{"formula": "HfZr3C2", "sg": "P-6m2", "xc": "r2SCAN", "volume [Å³/atom]": 16.8}
{"formula": "CsCu4MgCoF18", "sg": "Pmmm, no. 47", "xc": "r2SCAN+U", "largest atomic moment [μB]": 3.12, "magnetisation [T]": 0.00, "lead of parallel spins over the best other order [meV per magnetic atom]": -211.7}
{"formula": "TiAsTe", "sg": "Immm, no. 71", "xc": "r2SCAN+rVV10", "shear modulus [GPa]": 73, "Young's modulus [GPa]": 173}
{"formula": "gadolinium copper oxide (GdCu3O3)", "sg": "Pnna, no. 52", "xc": "r2SCAN", "calculated band gap [eV]": 1.81}
{"formula": "Ga2GeO5", "sg": "P2/m, no. 10", "experiment": "Ga2GeO5 (Pnnm): density = 4.98 g/cm³", "xc": "r2SCAN", "density [g/cm³]": 5.79, "energy above competing phases [meV/atom]": 9, "cohesive energy [eV/atom]": 4.95}
{"formula": "CaTiP2O6", "sg": "P312, no. 149", "xc": "r2SCAN+U", "formation energy [eV/atom]": -2.67}
{"formula": "gadolinium nickel oxide (Gd2Ni2O5)", "sg": "P21/m, no. 11", "xc": "r2SCAN+U", "volume [Å³/atom]": 12.8}
{"formula": "TaAsTe", "sg": "Immm", "xc": "a search for other structures (r2SCAN, from learned potentials' guesses)", "height above the crystal of the lowest other structure that a search finds [meV per atom]": 28}
{"formula": "ordered KGe0.5Si0.5B3", "sg": "R3m, no. 160", "xc": "HSE06", "calculated band gap [eV]": 3.25}
{"formula": "RbAgSnBi2 intermetallic", "sg": "C2/m, no. 12", "xc": "r2SCAN", "volume [Å³/atom]": 35.5}
{"formula": "HgCd4Te5", "sg": "R3m", "experiment": "HgCd4Te5 (alloy, F-43m): band gap = 1.05 eV (300 K, optical transmission)", "xc": "GW (G₀W₀@HSE06)", "calculated band gap [eV]": 1.31}
{"formula": "Hf2I3Br3", "sg": "P-62m", "xc": "r2SCAN", "volume [Å³/atom]": 38.4}
{"formula": "chromium ruthenium antimonide (Cr2RuSb6)", "sg": "Pnnm, no. 58", "xc": "r2SCAN+rVV10", "formation energy [eV/atom]": -0.14}
{"formula": "BaSbF5", "sg": "Pbcm", "xc": "r2SCAN+rVV10", "shear modulus [GPa]": 19, "Young's modulus [GPa]": 48}
{"formula": "copper vanadium oxide (CuVO3)", "sg": "Im-3, no. 204", "xc": "r2SCAN+U", "largest atomic moment [μB]": 0.71, "magnetisation [T]": 0.00, "size of the spin polarisation at Fermi level [%]": 100}
{"formula": "HoY3Cu4Ge4", "sg": "P63mc", "xc": "r2SCAN+rVV10", "remark": "4f moments left out", "magnetic moment [μB/atom]": 0.00}